DFT results

Formula & Space group & System & Functional & Remark & Result & lab value \\
\hline
In3Ho4 & R-3, #148 & - & r2SCAN+rVV10 & - & modulus of rigidity 28 GPa; elastic modulus 72 GPa & - \\
NaSbP2S6 & P21, #4 & - & r2SCAN+rVV10 & - & bulk modulus K 22 GPa & - \\
TiZr2GeO8 & P2, #3 & (001)-oriented surface & DFT-r2SCAN & with the H2O split & Ead of H2O on a metal(loid) cation -1.67 eV; adsorption energy difference (H2O minus NH3) at a metal or metalloid cation site -0.08 eV & - \\
Ca2TaVO6 & P21/m & - & r2SCAN+U & - & maximum local magnetic moment 1.52 μB; μ0M 0.00 T; energy advantage of parallel spin alignment over the best alternative arrangement -5 meV per magnetic atom & - \\
ordered Mg0.5Cd0.5Te & P-4m2, #115 & S interstitial & r2SCAN+rVV10 & - & binding energy of a single interstitial S atom -0.63 eV; excess volume of the cell with one added S atom over the pristine cell 19.8 Å^3; Δμ_tot of the cell upon incorporation of a single S atom 0.00 μB & - \\
Ga4Ti2Tb & I4/mmm, #139 & - & DFT-r2SCAN & - & mass per unit volume 7.15 g/cm^3; energy above the convex hull of competing phases 26 meV atom⁻¹; density of states at the Fermi level 0.51 per eV per atom & - \\
Sn3Pb & P-4m2, #115 & (110)-oriented surface & DFT-r2SCAN & - & surface energy σ 0.55 J/m^2 & - \\
ordered Hf0.5Zr2.5C2 & C2/m, #12 & interstitial C & DFT-r2SCAN & - & binding energy of a single interstitial C atom 2.56 eV; excess volume of the cell with one added C atom over the pristine cell 1.4 Å^3; Δμ_tot of the cell upon incorporation of a single C atom 0.00 μB & - \\
BiCd4O10B3 & Cm, #8 & - & DFT-r2SCAN & - & formation energy per atom -1.86 eV atom⁻¹ & - \\
Ag2HgGeTe3S & Cm & (010) surface & DFT-r2SCAN & on (010), next to Ag, Hg and Te & adsorption energy ΔE_ads of H2 dissociated into neighboring fragments, calculated with r2SCAN 0.64 eV & - \\
WLu6O12 & R-3, #148 & - & DD-r2SCANH with spin-orbit coupling & - & Eg^dir − Eg (DD-r2SCANH) 0.08 eV & - \\
SrGe4O9 & P321 & - & DFT-r2SCAN & - & mass per unit volume 4.87 g/cm^3; energy above the convex hull of competing phases -7 meV atom⁻¹; cohesive energy per atom 5.14 eV atom⁻¹ & - \\
Sn16MoCa47O16 & I4/mmm, #139 & - & DFT-r2SCAN & - & maximum local magnetic moment 2.08 μB; μ0M 0.00 T; magnitude of the spin polarisation P at the Fermi energy 0.00 %; energy advantage of parallel spin alignment over the best alternative arrangement -4 meV per magnetic atom & - \\
BaSi6N8 & Imm2 & - & DFT-r2SCAN & - & modulus of rigidity 115 GPa; elastic modulus 282 GPa & - \\
Ni2BaGe2 & I4/mmm, #139 & (001)-oriented surface, no spin & DFT-r2SCAN & - & surface energy σ 0.81 J/m^2 & - \\
MgGeTeO6 & P42nm, #102 & - & r2SCAN+rVV10 & - & mass per unit volume 5.79 g/cm^3; energy above the convex hull of competing phases 2 meV atom⁻¹; cohesive energy per atom 4.69 eV atom⁻¹ & - \\
Cu3BiS4 & I-42m, #121 & - & DFT-r2SCAN & - & mass per unit volume 5.42 g/cm^3; energy above the convex hull of competing phases 35 meV atom⁻¹; cohesive energy per atom 3.52 eV atom⁻¹; density of states at the Fermi level 0.57 per eV per atom & - \\
hexavanadium tridecaoxide & Cm, #8 & - & r2SCAN+U & - & V/N 11.5 Å^3/atom & V6O13 (Pc): volume 11.52 Å³/atom (95 K, diffraction) \\
Ti2ZrGe & I-4, #82 & - & DFT-r2SCAN & - & maximum local magnetic moment 0.48 μB; μ0M 0.00 T; magnitude of the spin polarisation P at the Fermi energy 0.00 % & - \\
Bi4GeSe7 & P-3m1 & interstitial Co & the study of a defect (r2SCAN+rVV10, against HSE06's band edges) & - & mid-gap defect formation energy in the most favourable chemical-potential limit 1.15 eV; interstitial formation energy at mid-gap (elemental reference) 0.51 eV & - \\
Sn2Rb2Te3 & C2/c, #15 & - & r2SCAN+rVV10 & - & bulk modulus K 18 GPa & - \\
antiperovskite SnSr3O & - & - & HSEsol & - & calculated lowest direct bandgap 0.08 eV; calculated E_gap with SO coupling 0.00 eV; mass per unit volume 5.01 g/cm^3; energy above the convex hull of competing phases -62 meV atom⁻¹ & density 4.78 g/cm³ (perovskite type) \\
Cu2Li3O4 & C2/m, #12 & - & DFT-r2SCAN & the magnetic order is undecided & maximum local magnetic moment 0.36 μB; μ0M 0.13 T; magnitude of the spin polarisation P at the Fermi energy 100 %; energy advantage of parallel spin alignment over the best alternative arrangement 1 meV per magnetic atom & - \\
SnHgAg2Se4 & I-4, #82 & - & DFT-HSE06 & - & calculated E_gap 0.54 eV & - \\
Ga5Rh2Sc5 & Immm, #71 & - & DFT-r2SCAN & - & bulk modulus K 106 GPa & - \\
AgLaOTe & P4/nmm, #129 & - & r2SCAN+rVV10 & - & formation energy per atom -2.13 eV atom⁻¹ & - \\
CuAs2 & C2/c, #15 & - & DFT-r2SCAN & - & mass per unit volume 6.28 g/cm^3; energy above the convex hull of competing phases 19 meV atom⁻¹; cohesive energy per atom 3.20 eV atom⁻¹; density of states at the Fermi level 0.31 per eV per atom & CuAs2 (paxite, P21/c): density 5.97 g/cm³ (calculated from X-ray cell) \\
Hf3Te & I-4 & - & DFT-r2SCAN & - & mass per unit volume 12.51 g/cm^3; energy above the convex hull of competing phases 41 meV atom⁻¹; cohesive energy per atom 5.73 eV atom⁻¹; density of states at the Fermi level 0.58 per eV per atom & - \\
Ti4NbIn3 & I4/mmm & (114) surface, slab: large & RPBE & - & adsorption energy of atomic fluorine at the GGA-RPBE level -2.20 eV & - \\
Ru2Ba3O9 & R-3m, #166 & - & DFT-r2SCAN & - & magnetization M 0.00 Bohr magnetons per atom & - \\
L12 MgAg3 & Pm-3m & (111) surface & DFT-r2SCAN & - & surface energy σ 0.93 J/m^2 & - \\
Ag2GeSeS2 & Imm2, #44 & neutral Ag vacancy & r2SCAN+rVV10 & - & total magnetic moment difference (cell with one vacancy minus perfect cell) 0.00 μB & - \\